Simulation summary

With rSCAN, we obtain for PdCo3 (R-3m) (-0.75% biaxial strain in the (0001) plane) a net magnetic moment of 1.50 μB per atom.

Calculations on ZnSn3O4 (P4mm) with PBE+D3(BJ) yield a volume of 17.2 Å³ per atom.

Calculations on A15 Ta3Sn ((001) biaxial strain, ε = +1.2%) with GGA-PBE yield a volume of 19.2 Å³ per atom. Measurements on unstrained Ta3Sn (Pm-3n) find a volume of 18.36 Å³/atom (diffraction).

Calculations on Co4HfZrSi4 (Cmmm) with PET-OMat-S (machine-learned potential) yield a bulk modulus of 180 GPa.

Calculations on BiTe (Fm-3m) with PBE+D3(BJ) yield a density of states within about 0.2 eV of the Fermi level of 0.789 states/eV per atom and an energy relative to the P-3m1 structure of 116.9 meV/atom.

Calculations on SrRuO3 (Imma) ((001) biaxial strain, ε = +0.75%) with PET-OMat-S (machine-learned potential) yield a volume of 12.5 Å³ per atom. Measurements on unstrained SrRuO3 (Pnma) find a volume of 12.08 Å³/atom (diffraction).

With GGA-PBEsol, we obtain for NaSn3 (Pm-3m) (remark: doubtful) a mean Fermi velocity of 7.105 10⁵ m/s.

Calculations on CoPd2Ni (P4/mmm) with EAM (force field) yield a volume of 13.2 Å³ per atom.

With SevenNet-l3i5 (machine-learned potential), we obtain for GeHfO3 (Pm-3m) a longitudinal speed of sound in a polycrystal of 5.986 km/s, a transverse speed of sound in a polycrystal of 3.036 km/s and an elastic Debye temperature of 423.7 K.

Calculations on Zn4SeTe3 (P3m1) with SevenNet-l3i5 (machine-learned potential) (remark: without LO-TO splitting) yield a highest zone-center phonon frequency of 194 cm⁻¹.

With B3LYP, we obtain for In2PAs (P-4m2) (uniaxial [001] strain of +1.5%) a computed smallest direct gap of 1.030 eV.

Calculations on CdZnTeSe (R3m) (shear strain of +1.2% between the [1-100] and [0001] directions) with HSE06@PBE yield a computed band gap of 1.54 eV.